Rb2SeCl6 (Fm-3m): theory against experiment

Lattice constant a
- calculated, HSE06: 10.2 Å
- calculated, r²SCAN: 10.08 Å
- lab: 9.98 Å (K2PtCl6 type)
- lab: 10 Å (K2PtCl6 type (J1_1))

Density
- calculated, HSE06: 2.881 g/cm³
- calculated, r²SCAN+rVV10: 3.15 g/cm³
- calculated, PBE: 2.79 g/cm³
- calculated, r²SCAN: 3 g/cm³
- lab: 3.07 g/cm³ (cubic I1_1)

Volume
- calculated, vdW-DF-cx: 27.68 Å³/atom
- calculated, vdW-DF-C09: 26.65 Å³/atom
- calculated, TM: 26.82 Å³/atom
- calculated, HSE06: 29.49 Å³/atom
- calculated, r²SCAN+rVV10: 27.13 Å³/atom
- calculated, SCAN: 27.29 Å³/atom
- calculated, PET-MAD-S 1.6 (machine-learned potential): 28.44 Å³/atom
- calculated, LDA: 24.36 Å³/atom
- calculated, PBE: 30.63 Å³/atom
- calculated, AFQMC on the volume (with the RPA's size correction and r²SCAN+rVV10's curve): 26.59 Å³/atom
- calculated, PET-OMAD-S (machine-learned potential): 27.5 Å³/atom
- calculated, r²SCAN+SOC: 28.44 Å³/atom
- calculated, PBEsol: 27.51 Å³/atom
- calculated, r²SCAN: 28.32 Å³/atom
- lab: 27.59 Å³/atom (diffraction)